Crystal	Space group	Case	Theory	Remark	Result	observed
tetragonal PdPt4Ni3	I4/mmm, tetragonal	-	EAM (force field)	-	G_H 60.77 GPa; Hill Young's modulus E_H 167.5 GPa; second-order elastic constant C11 289.1 GPa; second-order elastic constant C12 201.4 GPa; second-order elastic constant C13 206.9 GPa; second-order elastic constant C33 263.3 GPa	-
monoclinic CdSnSTe	P21/m, monoclinic	-	AM05	-	theoretical E_g 0.00 eV	-
triclinic K2H4CoTe2O10	P-1, triclinic	-	DFT-HSE06	-	total magnetic moment per atom 0.05 μB per atom	-
monoclinic InSbF6	C2/m, monoclinic	-1.5% uniaxial strain along [100]	B3LYP	-	theoretical E_g 4.56 eV	-
tetragonal Ir3Al	I4/mcm, tetragonal	+2% biaxial strain in the (001) plane	SG4	-	volume 14.1 Å3/atom	-
tetragonal UPt5Al2	I4/mmm, tetragonal	-	r2SCAN-L	doubtful: it includes the strain energy of another functional's geometry	formation energy per atom -0.92 eV/atom	-
orthorhombic C4H6I2N2Zn	Cmcm, orthorhombic	at 8 GPa	HSE06+D3	-	theoretical smallest direct gap 4.123 eV	-
orthorhombic TaNb2WSe8	Pmm2, orthorhombic	-	r2SCAN+D3(BJ)	-	N(E) within ~0.4 eV of E_F 0.529 states/eV per atom; G_H 28.18 GPa; Hill Young's modulus E_H 70.94 GPa; ν (Hill average) 0.259	-
orthorhombic V2Pt3	Cmcm, orthorhombic	-	DFT-r2SCAN	-	Θ_D (elastic) 338.6 K	-
trigonal Co5Cu4Ge2Sb	P3m1, trigonal	-	PET-OMat-S (machine-learned potential)	-	volume 12.5 Å3/atom	-
tetragonal Hf3Nb3Ru4Ir2	P4/mmm, tetragonal	-	DFT-r2SCAN	-	N(E) within ~0.4 eV of E_F 0.918 states/eV per atom	-
tetragonal Ti5Ni3	P4/mmm, tetragonal	-	DFT-r2SCAN	-	formation energy per atom -0.30 eV/atom	-
trigonal NaRhS2	P-3m1, trigonal	-	PET-OMat-S (machine-learned potential)	-	formation energy per atom -0.77 eV/atom	-
tetragonal Sr2TeSe2	I4/mmm, tetragonal	at 4 GPa	M08-HX	-	theoretical smallest direct gap 4.526 eV	-
cubic NbCoSi	F-43m, cubic	-	DFT-r2SCAN	without LO-TO splitting	highest Γ-point phonon frequency 336 1/cm	-
monoclinic C4H7BrINS2	Cc, monoclinic	-	DFT-HSE06	-	lattice constant a 16.62 Å; unit-cell parameter b 6.019 Å; unit-cell edge length c 13.26 Å; density 2.109 g/cc; average nearest-neighbor distance 1.392 Å; β angle of the conventional unit cell 126.2 degrees	a = 15.687, b = 5.807, c = 12.675 Å (293 K, X-ray diffraction, on the paper's own axes)
FeSbO4	I41md	-	GAM	-	theoretical E_g 0.80 eV	-
GaAl4N5	I4/m	-	DFT-PBEsol	-	average electron effective mass 0.44 m0	-
tetragonal BaPtSi3	I4mm, tetragonal	-4.5% biaxial strain in the (001) plane	DFT-PBEsol	-	volume 18.1 Å3/atom	-
monoclinic Y2FeMoCSi2	Cm, monoclinic	-	MN15-L	-	N(E) within ~0.2 eV of E_F 0.597 states/eV per atom	-
orthorhombic Ga5PAs4	Imm2, orthorhombic	-	HSE06@PBE	-	theoretical smallest direct gap 1.496 eV	GaP0.2As0.8 (alloy, F-43m): band gap 1.65 eV (300 K, direct, electroreflectance)
trigonal In3AlGa2P3Sb3	P31m, trigonal	-	DFT-r2SCAN	-	volume 27.3 Å3/atom	-
Hf5C4O	R-3m	-	DFT (LDA)	-	theoretical E_g 0.00 eV	-
trigonal Ti3VCr2N2	P-3m1, trigonal	-	N12	-	total magnetic moment per atom 0.45 μB per atom	-